* roterbärite (BiPdCuSe$_3$): r²SCAN+D3(BJ)-ATM V/N 23 Å³/atom [experimental value: volume 22.66 Å³/atom (diffraction)]